Crystal & Symmetry & Theory & Remark & Result & observed \\
\hline
pyrochlore Ca₂Sb₂O₇ & - & HSE & - & calculated direct gap Eg^dir 1.44 eV & - \\
Sr2InTaO6 & I4/m & HSE & - & calculated direct gap Eg^dir 5.95 eV; calculated fundamental gap including spin–orbit effects 5.93 eV; calculated density 7.03 g/cm3; decomposition energy (negative if stable) 8 meV/atom & Sr2InTaO6 (P21/c): band gap 3.84 eV (powder, diffuse reflectance) \\
orthorhombic Ba₂ZnS₃ (barium zinc sulfide) & Pnma & r²SCAN & - & calculated direct gap Eg^dir 2.36 eV & band gap 3.18 eV (powder, optical absorption spectrum) \\
monoclinic Ga₃BN₄ & Cm & r2SCANh & - & calculated direct gap Eg^dir 3.57 eV; calculated fundamental gap including spin–orbit effects 3.57 eV; calculated density 5.81 g/cm3; decomposition energy (negative if stable) 275 meV/atom & - \\
tetragonal CaPbTi₂O₆ (calcium lead titanium oxide) & P4/mmm & HSE & - & calculated direct gap Eg^dir 2.72 eV; calculated density 6.22 g/cm3; decomposition energy (negative if stable) 56 meV/atom & - \\
rhombohedral Mg₂ScSbO₆ & R3 & r²SCAN & - & calculated direct gap Eg^dir 4.75 eV & - \\
triclinic AgV₂O₆ (silver vanadium oxide) & P1̄ & HSE & - & calculated direct gap Eg^dir 1.86 eV & - \\
orthorhombic SiTe & Cmc2₁ & HSE & - & calculated direct gap Eg^dir 1.08 eV & - \\
AgCu2PS4 & Pmn21 & HSE & - & calculated direct gap Eg^dir 2.66 eV; calculated fundamental gap including spin–orbit effects 2.48 eV; calculated density 4.33 g/cm3; decomposition energy (negative if stable) -3 meV/atom & - \\
monoclinic Na₄P₂S₆ & C2/m & HSE & - & calculated direct gap Eg^dir 4.23 eV; calculated density 2.07 g/cm3; decomposition energy (negative if stable) -48 meV/atom & - \\
monoclinic Ca₂VWO₆ (calcium vanadium tungsten oxide) & P2₁/c & r²SCAN & - & calculated direct gap Eg^dir 0.56 eV & - \\
orthorhombic Bi₂WO₆ (bismuth tungsten oxide) & Pca2₁ & HSE & - & calculated direct gap Eg^dir 3.37 eV; calculated fundamental gap including spin–orbit effects 3.35 eV & - \\
cubic Ho₂O₃ & - & HSE & 4f levels left out & calculated direct gap Eg^dir 5.55 eV; calculated fundamental gap including spin–orbit effects 5.51 eV & band gap 5.3 eV \\
trigonal Na₂Ge(OH)₆ & P3̄ & HSE & - & calculated direct gap Eg^dir 6.32 eV; calculated fundamental gap including spin–orbit effects 6.15 eV & - \\
MgZnO2 & Pmc21 & HSE & - & calculated direct gap Eg^dir 3.86 eV & MgZnO2 (alloy, P63mc): band gap 4.5 eV (film) \\
InP (indium phosphide) & - & HSE & - & calculated direct gap Eg^dir 1.36 eV & band gap 1.42 eV (Varshni fit to 0 K) \\